With DFT-r2SCAN, we obtain for LuS$_2$Tl (R$\bar{3}$m) an atomic volume of 25.1 Å³/atom.
With DFT-r2SCAN, we obtain for NOZr$_4$ (I4$_1$md) an atomic volume of 16.1 Å³/atom.
Calculations on Bi$_2$CoZr$_4$ (I4/mcm) with DFT-r2SCAN yield an atomic volume of 23.1 Å³/atom.
With DFT-r2SCAN, we obtain for Ga$_2$TiZn (P4/mmm) an atomic volume of 14.8 Å³/atom.
With r2SCAN+rVV10, we obtain for In$_2$Te$_8$Zn$_5$ (I$\bar{4}$m2) an atomic volume of 30.6 Å³/atom.
With DFT-r2SCAN, we obtain for MgNi$_6$Si$_4$ (R$\bar{3}$m) an atomic volume of 11.7 Å³/atom.
With r2SCAN+U, we obtain for olivine-type GeMgMnO$_4$ an atomic volume of 11.6 Å³/atom.
With DFT-r2SCAN, we obtain for IrRu$_2$ (I4/mmm) an atomic volume of 13.8 Å³/atom.
Calculations on Ag$_4$K$_2$S$_3$ (C2/m) with r2SCAN+rVV10 yield an atomic volume of 22.3 Å³/atom. Measurements on it find a volume of 22.82 Å³/atom (diffraction).
With DFT-r2SCAN, we obtain for NiO$_4$Ta (I4$_1$md) an atomic volume of 10.6 Å³/atom.
Calculations on YSb3Se6 (P21/m) (no spin) with r2SCAN+rVV10 yield an atomic volume of 28.6 Å³/atom.
With DFT-r2SCAN, we obtain for CoO$_6$Sr$_4$ (R$\bar{3}$c) an atomic volume of 14.1 Å³/atom.
Calculations on GaOTi$_2$ (P6$_3$/mmc) with DFT-r2SCAN yield an atomic volume of 12.7 Å³/atom.
With r2SCAN+rVV10, we obtain for monoclinic NaSnO(AsO4) (C2/c) an atomic volume of 12.6 Å³/atom.
Calculations on Co$_7$HgO$_{48}$Sr$_{16}$Te$_8$ (P$\bar{1}$) with r2SCAN+U yield an atomic volume of 12.8 Å³/atom.
With r2SCAN+rVV10, we obtain for GaSc (Cmcm) an atomic volume of 19.7 Å³/atom. Experimentally, it has a volume of 19.98 Å³/atom (diffraction).